Calculations on ZrTaNb₄N₆ (P3m1) with DFT-PBEsol yield a volume per atom of 11 Å³ per atom.

Calculations on ordered Sc₀.₅In₀.₅N (R3̄m) with PET-OMAD-S (machine-learned potential) yield a bulk modulus of 178 GPa.

With DFT-r2SCAN, we obtain for Cs2MoNaF6 (Fm-3m) (+2.4% biaxial strain in the (111) plane) a highest spin magnetic moment among all atomic sites of 1.729 μB, a total energy per atom referenced to zero strain of 4.618 meV per atom and a mean biaxial stress (tension positive) of 1.719 GPa.

Calculations on Ga₂NP (P3m1) with PET-OMat-S (machine-learned potential) yield a volume per atom of 16 Å³ per atom.

Calculations on ordered ZnSe₀.₄Te₀.₆ (I4̄m2) with Stillinger-Weber (force field) yield a volume per atom of 26 Å³ per atom.

Calculations on Heusler MgNi2In (Fm-3m) (-1.5% biaxial strain in the (001) plane) with DFT-PBEsol (remark: doubtful: it includes the strain energy of another functional's geometry) yield a total energy per atom referenced to zero strain of -1.440 meV per atom.

Calculations on ytterbium titanate (Yb₂Ti₂O₇) (Fd3̄m) (+4.5% biaxial strain in the (001) plane) with DFT-PBEsol yield a lowest zone-center optical phonon frequency (negative if imaginary) of -135.8 cm-1, an average high-frequency dielectric constant of 6.132, a static refractive index n(0) averaged over directions of 2.476 and a birefringence (ne − no) of -0.055.

Calculations on MnCo (P6̄m2) (on the lattice of TiCo) with DFT-PBEsol yield an average distance from each atom to its closest neighbor of 2.489 Å and a mean distance between the manganese site and the 6 closest atoms of 2.489 Å.

With DFT-PBEsol, we obtain for B₈NAs₄Sb₃ (P3m1) a density of electronic states g(E) within roughly 0.4 eV on either side of the Fermi level of 0.087 states/eV per atom.

Calculations on 211 MAX phase Ta₂AlC with DFT-r2SCAN yield a volume per atom of 14 Å³ per atom.

Calculations on NbFe (Cmmm) with DFT-PBE (remark: not the ground state) yield a magnetic moment of 0.8 Bohr magnetons per atom.

Calculations on Co3Fe (Pm-3m) with DFT-PBE yield a volume per atom of 11 Å³ per atom.

With DFT (LDA), we obtain for rubidium trisulfide (Rb₂S₃) (Cmc2₁) (+0.5% biaxial strain in the (100) plane) (remark: doubtful: the differences between the cells may be largely numerical noise or rounding) a reciprocal of the direction-averaged inverse hole effective mass of 3.020 m0.

With PBEsol+D3(BJ), we obtain for Ga₆AlN₂As₅ (Cm) a volume per atom of 19 Å³ per atom.

Calculations on GeSi₂O₆ (C222) with rev-vdW-DF2 (remark: doubtful: it includes the strain energy of another functional's geometry) yield a formation enthalpy of -2.5 eV/atom.

With DFT-PBEsol, we obtain for Pb₂SnTiO₆ (Pmm2) a lowest zone-center optical phonon frequency (negative if imaginary) of -34.82 cm-1, an average high-frequency dielectric constant of 6.479 and a static refractive index n(0) averaged over directions of 2.545.

With PBE+D3, we obtain for BiAsO4 (I-4) (remark: doubtful) a reciprocal of the direction-averaged inverse hole effective mass of 6.313 m0.

With DFT-PBE, we obtain for Mo₉NiSi₆ (I4̄2m) an a of 9.580 Å and a lattice constant c of 4.922 Å.

With DFT-PBE, we obtain for hexagonal close-packed cadmium (remark: doubtful) an unscreened plasma energy averaged over polarisation directions of 8.266 eV, a ρ × λ (directional average) of 10.10 10⁻¹⁶ Ω m² and a resistivity–mean free path product in the basal plane of 10.10 10⁻¹⁶ Ω m².

With PET-OMat-S (machine-learned potential), we obtain for Cs4PtPdC4 (P-3m1) a volume per atom of 30 Å³ per atom.

With SevenNet-0 (machine-learned potential), we obtain for Fe3NiB4 (Pmn21) a volume per atom of 8 Å³ per atom.

Calculations on Mn₂PtPd (Pmmm) (+3.6% uniaxial strain along [100], other dimensions held) with DFT-PBEsol (remark: doubtful: the run may have ended in a false, metastable or unconverged electronic or spin state) yield a density of electronic states g(E) within roughly 0.4 eV on either side of the Fermi level of 0.531 states/eV per atom.

Experiment gives LaCoO3 (R-3c) a density of 7.28 g/cm³ (298 K, theoretical density from lattice constants). Calculations on lanthanum cobaltite (LaCoO₃) (Imma) with DFT-PBEsol yield an a of 5.337 Å, a b of 7.568 Å, a lattice constant c of 5.436 Å, a crystal density of 7.437 g/cm³, an average distance from each atom to its closest neighbor of 2.017 Å and a minimum first-shell distance around Co of 1.923 Å.

With DFT-PBEsol, we obtain for MgZnSn₂O₆ (R3) (at 2 GPa) (remark: without LO-TO splitting) a highest optical phonon frequency at Γ of 621 cm-1.

In the lab, ZrSiO4 (I41/amd) at ambient pressure shows a volume of 10.99 Å³/atom (diffraction). Calculations on zirconium silicate (ZrSiO₄) (Ima2) (at 3 GPa) with MACE-MPA-0+D3(BJ) (machine-learned potential) yield a volume per atom of 18 Å³ per atom.

Calculations on InHgB₂C₂ (P3̄m1) with rVV10 yield a formation enthalpy of 0.4 eV/atom.

Calculations on LaBiFe₂O₆ (R32) with DFT-PBE (remark: doubtful: it includes the strain energy of another functional's geometry) yield a formation enthalpy of -1.7 eV/atom.

When unstrained BN (hexagonal, AA' stacking, P63/mmc) is measured, the highest zone-centre phonon is 1366 cm⁻¹ (Raman spectroscopy). With DFT-PBEsol, we obtain for w-boron nitride (+1% biaxial strain in the (10-10) plane) (remark: without LO-TO splitting) a highest optical phonon frequency at Γ of 1104 cm-1.

Calculations on CaZnAsI (Pmm2) with DFT-PBE (remark: without LO-TO splitting) yield a highest optical phonon frequency at Γ of 273 cm-1.

With DFT-PBEsol, we obtain for ZrMoN2 (P-3m1) (+1% biaxial strain in the (0001) plane) (remark: doubtful) a density of electronic states g(E) within roughly 0.2 eV on either side of the Fermi level of 0.348 states/eV per atom.

With DFT-PBE, we obtain for ordered Hf₀.₇₅Zr₀.₂₅O₂ (Amm2) (-2.4% uniaxial strain along [010]) (remark: doubtful: it includes the strain energy of another functional's geometry) a total energy per atom referenced to zero strain of 10.13 meV per atom.

Calculations on WVSe4 (Cmmm) with MACE-MPA-0 (machine-learned potential) yield a formation enthalpy of -0.3 eV/atom.